DFT results

BEEF-vdW gives AgGa2InLa in #44 a volume of 23 A^3/atom.
vdW-DF2 predicts that α′-Ag3In has a volume of 22 A^3/atom. As measured, it has a volume of 17.79 Å³/atom (diffraction).
PBEsol gives O8Ti3Zr in #111 a volume of 10 A^3/atom.
PET-OMat-S (machine-learned potential) predicts that AsIn2Sb in #216 has a volume of 33 A^3/atom.
OFR2 gives wurtzite CdSe in #186 a volume of 28 A^3/atom. Experiment gives it a volume of 28.05 Å³/atom (diffraction).
r2SCAN predicts that rorisite (CaFCl) in P4/nmm (+2.4% biaxial strain in the (001) plane) has a volume of 17 A^3/atom. As measured, unstrained CaFCl (P4/nmm) has a volume of 17.23 Å³/atom (diffraction).
r2SCAN+D3(BJ) gives C8H6I4 in #2 (at 1.5 GPa) a volume of 15 A^3/atom.
r2SCAN gives Al3CuRu4 in #123 a volume of 13 A^3/atom.
HSE06 predicts that TaW7 in #12 has a volume of 16 A^3/atom.
HSE06 predicts that BaIn6Zn in #123 has a volume of 28 A^3/atom.
PBEsol predicts that InNiY in #12 has a volume of 20 A^3/atom.
OFR2 predicts that AgAsI6Li2 in #148 has a volume of 31 A^3/atom.
LDA gives Ag3Nb in #129 (-0.5% uniaxial strain along [001]) a volume of 16 A^3/atom.
r2SCAN gives In8P3Sb5 in Cm (Cm order with 42% unlike pairs) a volume of 31 A^3/atom.
mBEEF gives Al3NbMo4 in P4/mmm a volume of 15 A^3/atom.
PBEsol predicts that Hf4Ru3Zn in #123 has a volume of 17 A^3/atom.
rev-vdW-DF2 gives As2S3Sb4Te in #8 (-1.6% uniaxial strain along [010]) a volume of 26 A^3/atom.
r2SCAN+rVV10 predicts that TiSn2PtS8 in Cm has a volume of 21 A^3/atom.
PET-OMat-S (machine-learned potential) gives CsFeMnO6 in #149 a volume of 16 A^3/atom.
HISS predicts that InMgRu in #38 has a volume of 17 A^3/atom.
SCAN gives NbO4Sc in #141 a volume of 13 A^3/atom.
HSE12s gives Al4In2LuY in #123 a volume of 21 A^3/atom.
HSE06 predicts that KLiNb2O6 in Amm2 has a volume of 13 A^3/atom.
MACE-MPA-0 (machine-learned potential) predicts that S3SrY2 in #164 (P-3m1 order with 33% unlike pairs) has a volume of 23 A^3/atom.
r2SCAN gives Ge2La3Sn4 in #12 a volume of 28 A^3/atom.
PBEsol gives MoO6Sr3 in #12 (-1.5% uniaxial strain along [010]) a volume of 15 A^3/atom.
SCAN predicts that MgAuP in P63/mmc has a volume of 18 A^3/atom.
PBEsol gives GeSn in #51 a volume of 29 A^3/atom.
PBEsol gives Ca3GaZn2 in #164 (+1% biaxial strain in the (10-10) plane) a volume of 24 A^3/atom.
HSE06+D3 predicts that body-centered cubic Ar (at 6 GPa) has a volume of 25 A^3/atom.
r2SCAN predicts that AgCl6CoCs2 in #164 has a volume of 29 A^3/atom.
HSE06 gives CaCuO2 in #59 a volume of 12 A^3/atom.